barium iron tantalate in P4/mmm, (001) in-plane biaxial strain of +1.6% / GAM (remark: not the ground state) / volume 14.3 A^3/atom
Au₅PtMnFe in Pmm2 / optB88-vdW / net magnetization 0.88 Bohr magnetons per atom
PdWZr₆ in I4/mmm / DFT (r2SCAN) / ΔH_f -0.09 eV/atom
TaPt6Pb in Amm2 / hybrid DFT (HSE06) / density of states within about 0.4 eV of the Fermi energy 0.368 states/eV per atom
C₆H₁₄N₄O₄S₂ in P1̄, at a pressure of 1 GPa / evGW0@r2SCAN / calculated smallest direct gap 5.971 eV
Sn₃TaSSe₇ in P3m1 / rVV10 (remark: without LO-TO splitting) / highest-frequency Γ mode without LO–TO splitting 297 1/cm
LaAsO3 in R3m / hybrid DFT (HSE06) / calculated smallest direct gap 5.503 eV / G_Hill 13.44 GPa / aggregate Young's modulus Y (VRH) 37.35 GPa / c11 124.1 GPa / c12 90.58 GPa / c13 45.16 GPa
LiCaSeF in P4/nmm, at the lattice parameters of SrLiSeF / DFT-PBEsol / c33 61.62 GPa / c44 11.91 GPa / ν_VRH 0.263 / longitudinal sound velocity v_l (polycrystalline) 4.259 km s⁻¹ / polycrystalline shear wave velocity 2.415 km s⁻¹ / Θ_D (elastic) 301.6 K
Sn₂GeSe₆, ultrathin sheet, in-plane ε_xx = ε_yy = -1% / PET-MAD-S 1.6 (machine-learned potential) / strain energy 2.358 meV/atom / average in-plane stress σ_2D (+ tensile, − compressive) -0.943 N/m
InAgS₂O₈ in C2/m / WC / calculated smallest direct gap 2.514 eV
neodymium cuprate in I4/mmm / DFT (r2SCAN) / ΔH_f -2.80 eV/atom
C₄H₅F₃O₃ in P1̄ / PET-OMat-S+D3(BJ) (machine-learned potential) / volume 10.0 A^3/atom; vs experimental value: volume = 9.98 Å³/atom (100 K, diffraction)
AlLaBaO₄ in I4mm / ωB97X / calculated smallest direct gap 9.386 eV
In₃Ti₂ in P4/m / DFT-PBEsol / lowest Γ-point phonon frequency excluding acoustic modes (imaginary reported as negative) 96.83 1/cm
In₂BaB₂O₇ in Cmcm / DFT-PBEsol / average electron effective mass 0.43 m0
Ir₈Fe₃ in C2/m, applied [001]–[010] shear of +3.38% / DFT (r2SCAN) (remark: doubtful) / strain energy 9.615 meV/atom / shear component of the stress tensor 6.654 GPa
K₂CaSe₂ in P3̄m1 / DFT (r2SCAN) (remark: doubtful) / hole effective mass (harmonic mean over directions) 2.563 m0
selenium trioxide in P4̄2₁c, at a pressure of 2 GPa / rev-vdW-DF2 / volume 13.8 A^3/atom; vs experimental value: SeO3 (P-421c) at ambient pressure: volume = 15.32 Å³/atom (diffraction)
AgCuNi₁₂Zn₂ in Cmmm / DFT (r2SCAN) / density of states within about 0.4 eV of the Fermi energy 0.977 states/eV per atom / spin polarization P close to the Fermi level -63.21 % / largest local spin magnetic moment μ_spin 0.658 μB
Ge₄Sn₃Se₂Te₅ in R3m / PET-OMat-S (machine-learned potential) / c44 13.56 GPa / ν_VRH 0.300 / longitudinal sound velocity v_l (polycrystalline) 2.847 km s⁻¹ / polycrystalline shear wave velocity 1.520 km s⁻¹ / Θ_D (elastic) 164.3 K
AuAl₃O₆ in P1̄, at a pressure of 2 GPa / DFT (r2SCAN) / a-axis length 2.953 Å / b-axis length 5.028 Å / c 6.910 Å / D_calc 6.241 g cm⁻³ / average distance from each atom to its closest neighbor 1.825 Å
FeScGe in I4/mmm, ferromagnetic (001) sheets with alternating magnetization / DFT (r2SCAN) (remark: doubtful: it relaxed to a cell whose proportions differ from the given one's by over 8%) / volume 16.6 A^3/atom
Zr₂AlKO₆ in Pmmm / DFT (r2SCAN) / average electron effective mass 0.65 m0
Fe₃LaO₄ in Pm3̄n / TM / volume 11.8 A^3/atom